DFT results

| compound | symmetry | system | theory | remark | result | observed |
|---|---|---|---|---|---|---|
| ordered Ta$_{1.5}$Nb$_{0.5}$WAg | Pmm2 | at 3 GPa | DFT-HSE06 | - | mean atomic volume 17 Å^3/atom | - |
| Ba3HfTi2O9 | Amm2 | -1.5% biaxial strain in the (010) plane | DFT-r2SCAN | - | cell parameter a 11.87 Å; lattice parameter b 5.848 Å; lattice constant c 5.743 Å; volumetric mass density 6.919 g/cm³; ⟨d$_{NN}$⟩ 2.098 Å; d$_{min}$(Hf–first shell) 2.042 Å | - |
| Co-Cu-Ti compound CoCu$_{2}$Ti$_{4}$ | R-3m | - | EAM (force field) | doubtful: it relaxed to a cell whose proportions differ from the given one's by over 8%; without LO-TO splitting | highest-frequency Γ mode without LO–TO splitting 295 1/cm | - |
| Mg-Sc-Pd compound Mg$_{2}$ScPd$_{3}$ | P4/mmm | - | BEEF-vdW | - | near-Fermi-level density of states (DOS, window half-width ≈ 0.2 eV) 0.467 states/eV per atom; Hill-averaged shear modulus G$_{H}$ 25.88 GPa; Young's modulus E in the Hill approximation 70.96 GPa; C11 106.4 GPa; C12 86.03 GPa; C13 84.19 GPa | - |
| CO$_{2}$ | R-3c | - | DFT (LDA) | - | theoretical lowest direct band-gap energy E$_{dir}$ 6.612 eV | - |
| Co-Ru-Ni compound Co$_{2}$Ru$_{2}$Ni$_{3}$ | R3m | - | DFT-PBEsol | - | near-Fermi-level density of states (DOS, window half-width ≈ 0.2 eV) 1.397 states/eV per atom; DOS spin polarization near E$_{F}$ -39.95 %; maximum site-projected spin moment 1.703 μ_B | - |
| Dy2Pd3ZnSi4 | P-4m2 | - | DFT-r2SCAN | - | formation energy per atom -0.8 eV per atom | - |
| scandium palladium antimonide (Sc$_{2}$PdSb$_{3}$) | P-4m2 | -0.75% biaxial strain in the (001) plane | SCAN+rVV10 | - | near-Fermi-level density of states (DOS, window half-width ≈ 0.2 eV) 0.577 states/eV per atom; strain energy 1.110 meV atom⁻¹; average of the two in-plane principal stresses (tension taken as positive) -1.035 GPa | - |
| P$_{2}$S$_{2}$Se | R-3m | - | HLE17 | - | electron effective mass m* 0.20 m₀ | - |
| C7H6N2O8 | C2 | - | HSE06+D3(BJ) | - | theoretical VBM–CBM gap 3.3 eV | - |
| ordered NaAuSe$_{0.5}$S$_{2.5}$ | C2 | - | revM11 | - | theoretical VBM–CBM gap 7.1 eV | - |
| TiV3S5Te3 | P3m1 | - | rev-vdW-DF2 | - | mean atomic volume 20 Å^3/atom | - |
| Pt-Li compound PtLi$_{7}$ | Fm-3m | +1% biaxial strain in the (001) plane | DFT-r2SCAN | - | strain energy 0.242 meV atom⁻¹; average of the two in-plane principal stresses (tension taken as positive) 0.248 GPa | - |
| Hf-Sn compound Hf$_{2}$Sn | I4/mmm | - | DFT-PBEsol | - | formation energy per atom -0.4 eV per atom | - |
| Co-Ni-In compound Co$_{3}$NiIn$_{12}$ | Amm2 | at 1.5 GPa | DFT-PBEsol | - | near-Fermi-level density of states (DOS, window half-width ≈ 0.4 eV) 0.436 states/eV per atom | - |
| BaMoSbO$_{6}$ | P-31c | - | MS1 | doubtful: it includes the strain energy of another functional's geometry | formation energy per atom -2.1 eV per atom | - |
| Ru-Cu-Co compound Ru$_{3}$CuCo$_{3}$ | R3m | - | PBEsol+DMFT | - | maximum long-time d-shell magnetic moment in the paramagnetic phase 0.636 μ_B; highest instantaneous on-site magnetic moment of the d electrons 1.623 μ_B; quasiparticle mass enhancement factor m*/m$_{b}$ 1.662 | - |
| Cd$_{2}$GeSe$_{4}$ | Ama2 | - | DFT-PBEsol | doubtful: it relaxed to a cell whose proportions differ from the given one's by over 8% | mean atomic volume 27 Å^3/atom | - |
| Cu-Pb compound Cu$_{7}$Pb | I4/mmm | on the lattice of Fe7Pb | DFT-PBEsol | - | theoretical VBM–CBM gap 0.0 eV | - |
| Sb$_{2}$Se$_{2}$Te | R-3m | +1% uniaxial strain along [11-20] | rVV10 | - | mean atomic volume 30 Å^3/atom | unstrained Sb2Se2Te (R3m): volume 28.79 Å³/atom (diffraction) |
| MnRh5Cu2 | I4/mmm | -0.8% biaxial strain in the (100) plane | DFT-r2SCAN | - | mean atomic volume 13 Å^3/atom | - |
| Ca2Cu3Zn | R-3m | - | DFT-HSE06 | doubtful: it includes the strain energy of another functional's geometry | formation energy per atom -0.1 eV per atom | - |
| rubidium chromium vanadium chloride (RbCrVCl$_{6}$) | P312 | - | DFT-r2SCAN | - | cell parameter a 6.270 Å; lattice constant c 7.423 Å; volumetric mass density 2.635 g/cm³; ⟨d$_{NN}$⟩ 2.486 Å | - |
| ordered Ga$_{0.2}$Al$_{0.8}$As | I-4m2 | +1% uniaxial strain along [110] | DFT-HSE06 | doubtful | electron effective mass m* 0.32 m₀ | - |